Compound; Space group; Case; experiment; Method; Remark; Result
YScAlN3; Imm2, #44; under 8 GPa pressure; -; SCAN; doubtful; mean electron effective mass 0.31 m_e
AuCu3Sn4; C2, #5; +1% biaxial strain parallel to (001); -; r²SCAN; -; "lattice constant a 11.21 Å; lattice constant b 7.368 Å; lattice constant c 8.337 Å; density 8.992 g/cm³; mean distance to the nearest neighbour 2.618 Å; shortest distance from Au to its first shell of neighbours 2.642 Å"
2H-SiC; P63mc; started as wurtzite; -; PET-OMAD-S (machine-learned potential); -; energy relative to the R3m structure 4.44 meV/atom
YInF6; P4/mmm, #123; -1.5% biaxial strain parallel to (110); -; r2SCAN+SOC; -; mean electron effective mass 0.59 m_e
Al6N5As; P3m1, #156; -; -; PBEsol; -; volume 12 Å³/atom
ordered Cd0.5Hg0.5Cl2; C2/m, #12; -; -; BLYP+D3; -; lowest optical phonon at the zone centre (negative if imaginary) 37.55 cm⁻¹
ordered In0.8Al0.2P; R3m, #160; -; -; GFN1-xTB (tight binding); without LO-TO splitting; highest zone-center phonon frequency 372 cm-1
NbSn3Se8; P-6m2, #187; uniaxial [11-20] strain of +1.2%; -; PBE+D3(BJ); -; computed band gap 0.0 eV
ordered Ge0.25Si0.75; P-4m2, #115; +2% biaxial strain parallel to (100); Ge0.25Si0.75 (diamond-type random alloy, Fd-3m): highest zone-centre phonon = 502 cm⁻¹ (film, 300 K, Raman scattering); PBEsol; without LO-TO splitting; highest zone-center phonon frequency 476 cm-1
MnGa2PbO6; P-6m2; -; -; PET-OMat-S (machine-learned potential); -; volume 13 Å³/atom
Ti2PN; P4/mmm; at 9 GPa; -; PBE; -; "lattice constant a 3.243 Å; lattice constant c 4.606 Å; density 4.823 g/cm³; mean distance to the nearest neighbour 2.293 Å; shortest distance from Ti to its first shell of neighbours 2.293 Å; longest distance from Ti to its first shell of neighbours 2.303 Å"
Ga2NP; P3m1, #156; uniaxial [11-20] strain of -0.75%; -; PET-OMat-S (machine-learned potential); -; volume 16 Å³/atom